At the r2SCAN+U level, Al16Ni7O32Sn (#8) shows an E_f of -2.70 eV/atom.

At the a hydrogen-like model (on r2SCAN's band mass) level, Se-site Br (Br_Se) in MgSe3Zn2 (#9) (remark: a hydrogen-like estimate) shows a deepest defect level from the nearest band edge (HSE06) of 0.03 eV and a dopant donor level below the CBM (HSE06) of 0.03 eV.

At the r2SCAN level, As7In24NbO56 (#5) shows a net spin moment of 0.00 μ_B/atom.

At the r2SCAN level, the (410) surface of Ba6ZrO8 (Fm-3m) shows an E_surf of 0.58 J m⁻².

At the r2SCAN level, Au7CaRa12 (#148) shows a D_calc of 6.82 g/cc, an energy above the lowest-energy combination of other phases of 35 meV per atom, a cohesive energy Ec of 2.70 eV/atom and a density of states at the Fermi level of 0.68 per eV per atom.

At the r2SCAN+rVV10 level, O3PaRb (#221) shows an elastic shear modulus of 72 GPa and an E of 186 GPa.

According to HSE06, magnesium acetylide (#136) has an E_f of 0.41 eV/atom. In the lab, it shows a formation enthalpy of 21 kcal/mol, or 0.304 eV/atom (298 K).

At the evGW0 level, BeGeP2 (#122) shows a theoretical Eg of 1.89 eV.

At the G0W0 from r2SCAN level, calcium pyroantimonate (#74) shows a theoretical G₀W₀ gap of 4.64 eV. Experiment gives it a band gap of 4.02 eV.

According to r2SCAN, PtSe (#131) has a bulk modulus B0 of 118 GPa.

According to DD-RSH-CAM with spin-orbit coupling, AgGaS4Zn2 (#121) has a theoretical Eg of 3.34 eV.

At the r2SCAN level, thenardite (sodium sulphate) (#70) shows a net spin moment of 0.00 μ_B/atom.

At the r2SCAN level, Sc3ZrO6 (P21/m) shows an E_f of -3.67 eV/atom.

At the r2SCAN level, the neutral O vacancy (V_O) in β-magnesium molybdate (O-rich) shows an E_f of 4.69 eV.

At the r2SCAN level, Ni2PuSi2 (#139) shows a largest atomic magnetic moment of 4.80 Bohr magnetons, a magnetization of 0.00 T, an abs((N_↑ − N_↓)/(N_↑ + N_↓)) at EF of 0.00 % and an E(lowest non-FM order) − E(FM) of -49 meV per magnetic atom.

According to r2SCAN, CoFe15P64 (#5) has an elastic shear modulus of 125 GPa and an E of 290 GPa.

At the r2SCAN level, N2Zr5 (#15) shows a V/N of 17.3 Å³ per atom.

At the HSE06 level, Bi3InTa4O16 (P2) shows a theoretical smallest valence-to-conduction band separation at the same k-point of 4.26 eV, a theoretical Eg (with SOC) of 4.07 eV, a D_calc of 8.82 g/cc and an energy above the lowest-energy combination of other phases of 55 meV per atom.

At the r2SCAN level, diaspore (AlO(OH)) (Pnma) shows an electronic contribution to the dielectric constant from r2SCAN of 2.92.

According to HSEsol, Be7Mg8Te16Zn (#82) has a V/N of 27.4 Å³ per atom.

According to r2SCAN, the (021) surface of La8Ir24AuGa15 (Cmm2) has an E_surf of 1.70 J m⁻².

At the the study of adsorption in HSE06 (starting from r2SCAN's structures) level, a (210)-oriented surface of B3Co2Ta (#62) shows a HSE06 ΔE_ads(H) of -0.76 eV.

According to r2SCAN+U+rVV10, black dioptase (copper metasilicate) has a V/N of 15.5 Å³ per atom. In the lab, it shows a volume of 15.50 Å³/atom (diffraction).

According to r2SCAN, Ni7PdSi8 (#2) has an elastic shear modulus of 84 GPa and an E of 219 GPa.